tetragonal CaLaAlO4(110) surface in I4mm, tetragonal by r²SCAN → E_surf 1.36 J m⁻²
BaZnO2 in P3121, neutral O vacancy by HSE → change in net spin moment caused by a single vacancy 0.00 μ_B
monoclinic Ag5BiO4 in P21/c, monoclinic by HSE → net spin moment 0.00 Bohr magnetons per atom
BiSb7Te12 in C2/m, Mg on Bi's site by a hydrogen-like model (on r2SCAN+rVV10's band mass) (remark: a hydrogen-like estimate) → acceptor transition level relative to the valence band maximum 0.00 eV, energy separation between the deepest defect level and the nearest band edge 0.00 eV
hexagonal NaHf3N4(0001) surface in P63/mmc, hexagonal by r²SCAN → WF 2.50 eV
orthorhombic AgGaTeSe(110) surface in I212121, orthorhombic by r2SCAN+rVV10 → E_surf 0.42 J m⁻²
monoclinic SrCa3Sn4O12 in Pm, monoclinic by r²SCAN → elastic shear modulus 88 GPa, modulus of elasticity in tension 223 GPa
N-phase NaNbO3 by r²SCAN → elastic shear modulus 53 GPa, modulus of elasticity in tension 138 GPa
tetragonal LaZnIn3 in I4mm, tetragonal by r2SCAN+rVV10 → ρ 7.43 g/cm³, formation energy with respect to competing phases 29 meV atom⁻¹, cohesive energy 3.24 eV/atom, DOS at EF 0.20 per eV per atom
monoclinic Ba17SrCr12S36 in C2, monoclinic by HSE → calculated band gap Eg 2.26 eV
hexagonal Tb5Ge3C(10-12) surface in P63/mcm, hexagonal by r²SCAN → E_surf 1.02 J m⁻²
monoclinic Dy2Pt9Ge3 in C2/c, monoclinic by r²SCAN → ρ 16.31 g/cm³, formation energy with respect to competing phases 12 meV atom⁻¹, DOS at EF 0.33 per eV per atom
monoclinic Pd8AgAu2 in C2/m, monoclinic by r²SCAN (remark: the magnetic order is undecided) → max. atomic moment 0.29 μ_B, μ_0M_s 0.13 T, spin polarization ratio at the Fermi energy (absolute value) 47 %, magnetic energy difference ΔE = E_other − EFM (lowest-energy other order) 4 meV per magnetic atom
tetragonal Mg2Cd2Te3Se in P-4m2, tetragonal by HSE → calculated band gap Eg 2.09 eV
calcite-type AlBO3 in R-3c, rhombohedral by a fit to the RPA's screening (on r2SCAN's bands) → inverse screening radius 1.55 Å⁻¹
rhombohedral Sr3Ga2O6 in R-3c, rhombohedral by HSE → calculated minimum direct energy gap 4.57 eV, ρ 4.65 g/cm³, formation energy with respect to competing phases 20 meV atom⁻¹
Pb in Fm-3m by GGA-PBEsol → atomic volume 30.1 Å³ per atom; vs lab value: volume = 30.33 Å³/atom (diffraction)
MgTa2O6 in P42/mnm, (110) surface by r2SCAN+rVV10 → E_surf 1.27 J m⁻²
trigonal Cr2Mn3Ga(01-12) surface in P-3m1, trigonal by r²SCAN → E_surf 1.49 J m⁻²
PdRh2Te6 in C2/m by r²SCAN → ρ 8.01 g/cm³, formation energy with respect to competing phases 27 meV atom⁻¹, cohesive energy 3.58 eV/atom, DOS at EF 0.37 per eV per atom
tetragonal LaZnSbO in P4/nmm, tetragonal by r²SCAN → B0 66 GPa
tetragonal Cu4Be in I4/mmm, tetragonal by r²SCAN → elastic shear modulus 54 GPa, modulus of elasticity in tension 146 GPa
tetragonal NaHf4N5 in I4/m, tetragonal by r²SCAN → formation energy from the elements -1.74 eV/atom
tetragonal AgZn2InS4 in I-42m, tetragonal by r2SCAN+rVV10 → ρ 4.63 g/cm³, formation energy with respect to competing phases 17 meV atom⁻¹, cohesive energy 3.42 eV/atom